DyWO4 [Cmmm]
functional: DFT-HSE06
volume: 13.1 Å³/atom

Ta2W2Ir [I4/mmm]
functional: DFT-HSE06
volume: 16.3 Å³/atom

hafnium tungstate [P-3m1], +1.6% isotropic strain within the (0001) plane
functional: HSE06+D3
remark: doubtful: two programs disagree under rVV10
volume: 16.6 Å³/atom

In2Ga2PSb3 [P3m1]
functional: DFT-PBEsol
volume: 29.3 Å³/atom

FrTl2NbS4 [I-42m], under uniaxial strain of -0.8% in the [110] direction
functional: PET-MAD-S 1.6+D3(BJ) (machine-learned potential)
volume: 31.6 Å³/atom

PbHg3ZnS5 [R3m]
functional: DFT-r2SCAN
volume: 26.2 Å³/atom

Cs4IF3 [Pm-3m]
functional: DFT-PBEsol
volume: 38.1 Å³/atom

Hf3ZrO [Pm-3m]
functional: TPSS
volume: 18.1 Å³/atom

Mg3HgS4 [P-43m], -2.25% uniaxial strain along [001]
functional: DFT-r2SCAN
volume: 23.3 Å³/atom

BaZrN2 [P4/nmm]
functional: PET-OMAD-S (machine-learned potential)
volume: 17.9 Å³/atom

MgZn3O4 [Cmcm]
functional: MACE-MPA-0 (machine-learned potential)
volume: 12.9 Å³/atom

antimony(III) sulfide [P-1]
functional: rVV10
volume: 28.6 Å³/atom
experimental value: Sb2S3 (Pnma): volume = 24.22 Å³/atom (128 K, diffraction)

Ag3RbS2 [P-4m2], under 0.5 GPa
functional: PBE0
volume: 23.7 Å³/atom
experimental value: Ag3RbS2 (C2/m) at ambient pressure: volume = 23.08 Å³/atom (diffraction)

CaPtP [P6_3/mmc]
functional: MS-B86bl
volume: 20.4 Å³/atom

W3B2 [P4/mbm]
functional: DFT-HSE06
volume: 11.4 Å³/atom

Zr3W2AlC2 [P3m1]
functional: SCAN
volume: 15.9 Å³/atom

Sn2Pb2S2TeSe [Pm], under uniaxial strain of +1.2% in the [100] direction
functional: DFT (LDA)
volume: 26.8 Å³/atom

Mg2Cd3SSe4 [R3m]
functional: DFT-PBEsol
volume: 26.6 Å³/atom

ditantalum nitride [P-31m]
functional: DFT (LDA)
volume: 12.9 Å³/atom

lithium aluminum disulfide [I-42d]
functional: optB88-vdW
volume: 19.8 Å³/atom

platinum digermanide [Pnnm], +1% isotropic strain within the (001) plane
functional: DFT-PBEsol
volume: 17.6 Å³/atom
experimental value: unstrained PtGe2 (Pnnm): volume = 17.39 Å³/atom (diffraction)

Au5In [P-62m]
functional: DFT-HSE06
volume: 18.1 Å³/atom

AgPdGa [P-6m2]
functional: DFT-r2SCAN
volume: 15.9 Å³/atom

Zn2SnGeP4 [I-4]
functional: DFT-PBEsol
volume: 21.0 Å³/atom